V4NiAuC2 (P-6m2) / r²SCAN / volume 11.6 Å³ per atom
TaCrSi (Pnma) / r²SCAN / volume 14.4 Å³ per atom
YAuSnTe3 (P2_1/m) / r2SCAN+rVV10 / volume 29.6 Å³ per atom
Rb3NpF7 (Cm) / r²SCAN / volume 21.4 Å³ per atom
W2Rh3Ir3 (Amm2) / r²SCAN / volume 14.2 Å³ per atom
NaAuNpTe3 (Cmcm) / r2SCAN+rVV10 / volume 29.6 Å³ per atom
GaSnI2Cl (Cmcm) / r2SCAN+rVV10 / volume 34.0 Å³ per atom
RbCuCrF6 (C2) / r2SCAN+U / volume 15.0 Å³ per atom
La6Ru2Sn (C2/m) / r²SCAN / volume 29.4 Å³ per atom
C14H18HgI2N2 (P-1) / r2SCAN+rVV10 / volume 11.7 Å³ per atom
SrIn (I4/mmm) / r²SCAN / volume 33.0 Å³ per atom
ZnCoPu2O8 (Cmmm) / r2SCAN+U / volume 12.2 Å³ per atom
Li2SbPO2F6 (P1) / r²SCAN / volume 14.0 Å³ per atom
Rb3Cd2NiF9 (P-3m1) / r2SCAN+U / volume 15.8 Å³ per atom
IrIn2Sn (Cmcm) / r²SCAN / volume 21.2 Å³ per atom
TaNbO5 (Cc) / r²SCAN / volume 13.0 Å³ per atom
In3NpCl6 (P21/c) / r2SCAN+U / volume 32.6 Å³ per atom
Nb6CP2 (C2/m) / r²SCAN / volume 15.2 Å³ per atom
C42H24N4 (P-1) / r2SCAN+rVV10 / volume 10.0 Å³ per atom
La2MgGa4Al3 (P-4m2) / r²SCAN / volume 21.1 Å³ per atom
SiS2 (P2_1/c) / r2SCAN+rVV10 / volume 23.4 Å³ per atom [experimental value: SiS2 (I-42d): volume = 21.34 Å³/atom (diffraction)]
Mn2Fe5Al (I4/mmm) / r²SCAN / volume 12.4 Å³ per atom
CsAg2Sc3Se6 (C2/m) / r2SCAN+rVV10 / volume 25.7 Å³ per atom
CaCrO4·H2O (Pbca) / r²SCAN / volume 11.3 Å³ per atom [experimental value: volume = 11.57 Å³/atom (diffraction)]
Ca2AuBi (P4/mmm) / r2SCAN+rVV10 / volume 26.4 Å³ per atom
Mn12O5F19 (P1) / r2SCAN+U / volume 12.1 Å³ per atom
Mo3Rh3Pd2 (Immm) / r²SCAN / volume 14.6 Å³ per atom
BiNpBr6 (C2/m) / r2SCAN+rVV10 / volume 35.1 Å³ per atom
ThPaN3 (Pnma) / r²SCAN / volume 15.8 Å³ per atom
CaSc2Pd9 (P4/mmm) / r²SCAN / volume 16.2 Å³ per atom
Bi3AuO6 (Cmc2_1) / r²SCAN / volume 16.2 Å³ per atom
Ba3S2 (R-3m) / r2SCAN+rVV10 / volume 39.9 Å³ per atom